Simulation summary

Task: estimate the SevenNet-0 (machine-learned potential) result for Sr2PbRuO6 in P4/mmm.
Answer: enthalpy of formation -1.69 eV atom⁻¹

Task: estimate the PET-OMat-S (machine-learned potential) result for Ta3N5 in Imm2.
Answer: enthalpy of formation -0.96 eV atom⁻¹
In the lab, Ta3N5 (Cmcm) shows a formation enthalpy of -1.101 eV/atom (powder, high-temperature oxide melt drop solution calorimetry).

Task: estimate the DFT (PBEsol) result for Rb2Ni3S4 in Fmmm.
Answer: enthalpy of formation -0.77 eV atom⁻¹

Task: estimate the DFT (LDA) result for antiperovskite Fe3NiN (remark: doubtful).
Answer: enthalpy of formation -0.22 eV atom⁻¹

Q: What does SCAN give for ordered CdS0.5Se0.5 in C2 (remark: doubtful: it includes the strain energy of another functional's geometry)?
A: The enthalpy of formation is -0.73 eV atom⁻¹.

Task: estimate the DFT (PBEsol) result for Sr2RuBiO6 in P4/mmm.
Answer: enthalpy of formation -1.77 eV atom⁻¹

Q: What does SevenNet-0 (machine-learned potential) give for RbCdF3 in Pm-3m?
A: The enthalpy of formation is -2.44 eV atom⁻¹.

Task: estimate the PET-MAD-S 1.6 (machine-learned potential) result for LuSc2F9 in Cmmm.
Answer: enthalpy of formation -4.30 eV atom⁻¹

Q: What does PET-OMAD-S (machine-learned potential) give for In3NPAs in P3m1?
A: The enthalpy of formation is 0.04 eV atom⁻¹.

Q: What does DFT (LDA) give for anti-PbCl2-type Rb2S?
A: The enthalpy of formation is -1.13 eV atom⁻¹.
When Rb2S (Fm-3m) is measured, the formation enthalpy is -348.3 kJ/mol (298 K).

Task: estimate the AM05 result for ordered Si0.5Ge0.5O2 in P-421m.
Answer: enthalpy of formation -2.18 eV atom⁻¹

Q: What does DFT (PBEsol) give for Ba3O2Se in I4/mmm?
A: The enthalpy of formation is -2.15 eV atom⁻¹.

Q: What does MACE-MPA-0 (machine-learned potential) give for YGe2SbTe5 in P3m1 (remark: doubtful: it includes the strain energy of another functional's geometry)?
A: The enthalpy of formation is -0.47 eV atom⁻¹.

Q: What does DFT (PBE) give for InHF2 in P4/mmm?
A: The enthalpy of formation is -1.55 eV atom⁻¹.

Q: What does DFT (PBEsol) give for Li2NiCl4 in Cmmm?
A: The enthalpy of formation is -1.36 eV atom⁻¹.

Task: estimate the rev-vdW-DF2 result for Sn2ZnO3 in P4/nmm.
Answer: enthalpy of formation -1.35 eV atom⁻¹

Q: What does DFT (r2SCAN) give for PbCaZr2O6 in P4/mmm (remark: doubtful: it includes the strain energy of another functional's geometry)?
A: The enthalpy of formation is -3.08 eV atom⁻¹.

Task: estimate the SCAN result for La2FeAlO6 in C2/m (remark: doubtful: it includes the strain energy of another functional's geometry).
Answer: enthalpy of formation -3.28 eV atom⁻¹

Task: estimate the DFT (r2SCAN) result for fluorite-type NiSi2.
Answer: enthalpy of formation -0.34 eV atom⁻¹
Measurements on NiSi2 (Fm-3m) find a formation enthalpy of -20.85 kcal/mol (298 K).

Task: estimate the DFT (PBEsol) result for CrTiVN3 in P3m1 (remark: doubtful: this method may have relaxed the cell to another structure than the given one).
Answer: enthalpy of formation -1.17 eV atom⁻¹

Q: What does DFT (PBE) give for MnFePtNi9 in P4mm (remark: doubtful: it includes the strain energy of another functional's geometry)?
A: The enthalpy of formation is -0.07 eV atom⁻¹.

Q: What does DFT (PBE) give for Pd6Ge2Si in P-6 (remark: doubtful: it includes the strain energy of another functional's geometry)?
A: The enthalpy of formation is -0.56 eV atom⁻¹.

Q: What does MACE-MPA-0 (machine-learned potential) give for TaW6N7 in R-3?
A: The enthalpy of formation is -0.14 eV atom⁻¹.

Q: What does MACE-MPA-0 (machine-learned potential) give for Cs2LiInCl6 in P4/mmm (remark: doubtful: it relaxed to a cell whose proportions differ from the given one's by over 8%)?
A: The enthalpy of formation is -1.70 eV atom⁻¹.

Q: What does PBE+D3(BJ) give for WMoS2Te2 in P-6m2?
A: The enthalpy of formation is -0.46 eV atom⁻¹.

Q: What does MACE-MPA-0 (machine-learned potential) give for Sr2SI2 in Ibam?
A: The enthalpy of formation is -1.90 eV atom⁻¹.

Task: estimate the DFT (PBE) result for Mn2NiAuPb2 in R3m.
Answer: enthalpy of formation 0.17 eV atom⁻¹

Q: What does PBE+D3(BJ) give for ordered ZnS0.5Se0.5 in R3m?
A: The enthalpy of formation is -0.76 eV atom⁻¹.

Task: estimate the DFT (PBE) result for Y2Sc3InN6 in Cm.
Answer: enthalpy of formation -1.44 eV atom⁻¹

Q: What does DFT (PBEsol) give for W3MoGeSi7 in Pm?
A: The enthalpy of formation is -0.42 eV atom⁻¹.

Task: estimate the rev-vdW-DF2 result for HfZr2TaSe8 in C2/m.
Answer: enthalpy of formation -1.22 eV atom⁻¹

Q: What does PET-OMAD-S (machine-learned potential) give for AlB7P8 in P-6m2 (remark: doubtful: it includes the strain energy of another functional's geometry)?
A: The enthalpy of formation is 0.31 eV atom⁻¹.